Calculated properties

chalcopyrite ZnSiSb$_2$ by the study of doping limits (r2SCAN, against HSE06's band edges) => VBM-referenced Fermi energy at the hole-doping limit -0.28 eV, n-type doping limit below the conduction band minimum 0.58 eV
Li$_{11}$Ir$_7$Pt$_4$Ga$_{22}$ (C2/m, monoclinic) by BEEF-vdW => formation energy from the elements -0.5 eV/atom
enargite-type Cu$_3$PSe$_4$ by HSE => calculated band-gap energy 1.1 eV [experimental value: band gap 1.35 eV (optical band gap)]
CaPdSb (F$\bar{4}$3m, cubic) by r²SCAN => net magnetic moment μ 0.0 Bohr magnetons per atom
Cs$_2$CdS$_2$ (I4/mmm, tetragonal), V$_{\mathrm{Cd}}^{0}$ defect by r2SCAN+rVV10 => M$_{tot}$(with vacancy) − M$_{tot}$(pristine) 0.00 Bohr magnetons
ZrTi$_2$Ga (Cmcm, orthorhombic) by r²SCAN => crystallographic density D$_x$ 5.80 g/cm3, decomposition energy (negative if stable) 29 meV/atom, cohesive energy of the solid 4.85 eV/atom, DOS at E$_F$ 1.08 per eV per atom
Pt$_2$Ga$_3$ (P$\bar{3}$m1, trigonal) by r²SCAN => net magnetic moment μ 0.0 Bohr magnetons per atom
LuYO$_2$S (P3m1, trigonal) by r²SCAN => crystallographic density D$_x$ 6.85 g/cm3, decomposition energy (negative if stable) 4 meV/atom, cohesive energy of the solid 6.90 eV/atom